Calculated properties

crystal & symmetry & system & method & remark & result & measured \\
\hline
Bi2Te2S & R-3m & 2D form, 1 monolayer & DFT (LDA) & - & ionization potential 5.60 eV & - \\
TaNbP2O10 & P4mm & - & LAK & - & volume 12.1 Å³ per atom & - \\
TaNbC2 & P-6m2 & P substituting for C (next to 3 Nb and 2 Ta), 1 in 16 & DFT-PBE & - & substitution energy 1.44 eV & - \\
TaNiSi & F-43m & (110) facet, film 4.0 angstroms in thickness & DFT-PBE & - & density of states within about 0.2 eV of the Fermi level 1.463 states/eV per atom & - \\
ScBN2 & C2/m & (100) facet, film 10.1 angstroms in thickness & DFT-PBE & - & mean distance to the nearest neighbour 1.647 Å; distance between the film's outermost nuclei 8.796 Å; shortest distance between two atoms 1.416 Å & - \\
NbWS4 & Cm & sheet, 1 layer & optB88-vdW & - & work function 6.14 eV & - \\
α-cristobalite SiO2 & P43212 & (001) surface, 8.6 Å film & DFT-r2SCAN & - & electron affinity 3.88 eV & SiO2 (phase not stated): electron affinity = 0.9 eV \\
Ti2PBr & P-6m2 & - & SevenNet-l3i5 (machine-learned potential) & without LO-TO splitting & highest zone-center phonon frequency 465 cm⁻¹ & - \\
Hf2NiCu & Amm2 & (010) facet, film 9.7 angstroms in thickness & optB88-vdW & - & work function 3.90 eV & - \\
LiC & Immm & nitrogen substituting for carbon, biaxial ε∥ = -1.5% on (100), doping level 1/16 & DFT-PBE & - & calculated widest gap near the Fermi level 2.968 eV; calculated gap between filled and empty levels 0.000 eV & - \\
WMo & Cmmm & (010) facet, film 4.5 angstroms in thickness & DFT-PBE & doubtful & density of states within about 0.2 eV of the Fermi level 1.199 states/eV per atom & - \\
Mo2SSe3 & P21/m & - & HSE06@PBE & - & calculated smallest direct gap 1.563 eV & - \\
In5P3Bi2 & I-4m2 & (100) facet, film 4.4 angstroms in thickness & revPBE & - & electron affinity 3.32 eV & - \\
WTiO4 & Imm2 & (100) facet, film 6.0 angstroms in thickness & DFT-PBE & - & mean distance to the nearest neighbour 1.858 Å; distance between the film's outermost nuclei 5.440 Å; shortest distance between two atoms 1.838 Å & - \\
CaIn2P2 & P63/mmc & (11-20) facet, film 8.0 angstroms in thickness & PW91 & - & electron affinity 3.60 eV & - \\
In3GaO6 & R3 & zinc substituting for indium (site 1 of 3), site fraction 1/12 & DFT (LDA) & - & net spin moment of the cell 1 μB; largest spin moment on one atom 0.125 μB & - \\
TiMoSe4 & Pmma & sheet, 1 layer & DFT (LDA) & - & density of states within about 0.2 eV of the Fermi level 0.567 states/eV per atom & - \\
Si3C2Ge & P21 & - & optB88-vdW & - & density of states within about 0.4 eV of the Fermi level 0.176 states/eV per atom & - \\
SnGeSe2 & Pmc21 & 2D form, 2 ML & PBE0@PBE & doubtful & electron affinity 2.82 eV & - \\
pyrite cobalt disulfide & - & - & DFT-PBEsol & - & volume 13.1 Å³ per atom & volume = 14.16 Å³/atom (295 K, diffraction) \\
wilkmanite (trinickel tetraselenide) & C2/m & (110) facet, film 6.9 angstroms in thickness & DFT-PBE & - & work function 4.99 eV & - \\
BeZnSe2 & I-42d & (110) facet, film 3.9 angstroms in thickness & HSE06@PBE & - & calculated smallest direct gap 4.026 eV & - \\
YCI & C2/m & - & rev-vdW-DF2 & - & density of states within about 0.2 eV of the Fermi level 0.287 states/eV per atom & - \\
α-quartz germanium dioxide & P3221 & - & DFT-PBEsol & - & volume 13.6 Å³ per atom & volume = 13.54 Å³/atom (298 K, diffraction) \\